DFT results

[PBEsol+D3] wurtzite gallium arsenide (P63mc), biaxially strained by +3% in the (0001) plane, cell otherwise fixed: E_strained − E_unstrained = 21.68 meV per atom, ⟨σ_∥⟩ (tension positive) = 4.792 GPa
[MACE-MPA-0 (machine-learned potential)] GeZr3O8 (P-4m2): cell volume per atom = 11.5 Å3/atom; vs observed: GeZr3O8 (I-42m): volume = 10.91 Å³/atom (diffraction)
[PBE+D3(BJ)] 4H-silver (P63/mmc) (remark: doubtful: it includes the strain energy of another functional's geometry): ΔE vs. BCC = -29.95 meV per atom
[DFT-LDA] AgCuMg2 intermetallic (P4/mmm): calculated bandgap energy = 0.00 eV
[PET-MAD-S 1.6 (machine-learned potential)] NiPtGeSi (Pm), under biaxial strain of +1.2% in the (001) plane: cell volume per atom = 14.4 Å3/atom
[PET-OMat-S (machine-learned potential)] δ-MoN (P63mc): cell volume per atom = 10.1 Å3/atom; vs observed: volume = 10.01 Å³/atom (diffraction)
[DFT (PBEsol)] MoCoSi4 (P4/mmm): DOS within ~0.2 eV of E_F = 0.361 states/eV per atom
[DFT (PBEsol)] CaPbNb2O6 (calcium lead niobium oxide) (Amm2), ε_[100] = -4.5%, uniaxial: strain averaged over the two transverse directions = 1.443 %
[LDA (VWN)] Ba2TiSnO6 (barium titanium tin oxide) (P4/mmm) (remark: doubtful): harmonic average of the effective mass of holes over crystal directions = 1.127 m₀
[DFT-LDA] zinc germanium nitride (R3m), under biaxial strain of +1.6% in the (0001) plane: cell volume per atom = 11.5 Å3/atom; vs observed: unstrained ZnGeN2 (Pna21): volume = 11.40 Å³/atom (diffraction)
[DFT (PBEsol)] AlBNAs (R3m), biaxially strained by -2.25% in the (10-10) plane, cell otherwise fixed: lowest ω_opt(Γ) (< 0 if imaginary) = 141.5 1/cm
[DFT (PBEsol)] InGa2P3 (indium gallium phosphide) (Imm2), at 8 GPa: maximum distance from Ga to its first-shell neighbors = 2.304 Å, volumetric strain = -8.137 %
[DFT-LDA] SnGe5 (C2/m), -0.5% biaxial strain in the (001) plane: cell volume per atom = 23.4 Å3/atom
[DFT (PBE)] Ca3AsPO8 (R3m): electron effective mass m* = 0.51 m₀
[DFT (PBE)] RbGa3C5 (Amm2): DOS within ~0.2 eV of E_F = 0.323 states/eV per atom
[DFT (PBEsol)] LuInGa2O6 (R3), -0.8% biaxial strain in the (0001) plane: E_strained − E_unstrained = 1.833 meV per atom, ⟨σ_∥⟩ (tension positive) = -3.014 GPa
[DFT (PBEsol)] Hf4CN2 (F222): cell volume per atom = 13.3 Å3/atom
[DFT-LDA] Ga2PAs (P3m1), on the lattice of Al2PAs: harmonic average of the effective mass of holes over crystal directions = 0.158 m₀
[DFT (PBEsol)] nitratine (sodium nitrate): lattice constant a = 5.113 Å, unit-cell edge length c = 16.44 Å, crystal density = 2.275 g cm⁻³, mean nearest-neighbour distance = 1.488 Å, shortest O–X distance (X in the first shell) = 1.261 Å, maximum distance from O to its first-shell neighbors = 1.261 Å; vs observed: a = 5.07, c = 16.829 Å (soda niter (calcite type), 298 K, X-ray diffraction), density = 2.261 g/cm³ (soda-niter)
[MACE-MPA-0+D3(BJ) (machine-learned potential)] Y3In4AlN8 (yttrium indium aluminum nitride) (C222), ε_[100] = +3%, uniaxial: E_strained − E_unstrained = 7.379 meV per atom, uniaxial normal stress (compression negative) = 5.861 GPa
[DFT (PBEsol)] ordered PdGe0.5Si0.5 (P21/m): mean bond length between the Pd site and its 10 nearest neighbours = 2.688 Å
[r2SCAN meta-GGA] lanthanum scandate (P3m1), at 8 GPa: electron effective mass m* = 1.06 m₀
[MACE-MPA-0 (machine-learned potential)] InAgOTe (P3m1) (remark: doubtful: it relaxed to a cell whose proportions differ from the given one's by over 8%): elastic modulus C11 = 44.01 GPa, elastic modulus C12 = 41.43 GPa, elastic modulus C13 = 44.16 GPa, elastic modulus C33 = 98.87 GPa, elastic modulus C44 = 2.75 GPa
[AM05] HgSnMgO3 (mercury tin magnesium oxide) (Pmm2), at 12 GPa (remark: doubtful): cell volume per atom = 12.4 Å3/atom